{"formula": "wurtzite zinc(II) oxide", "case": "(10-10) surface, film thickness 8.5 Å", "experimental value": "electron affinity = 4.6 eV ((10-10) face)", "xc": "PBE", "CBM depth below vacuum [eV]": 4.77}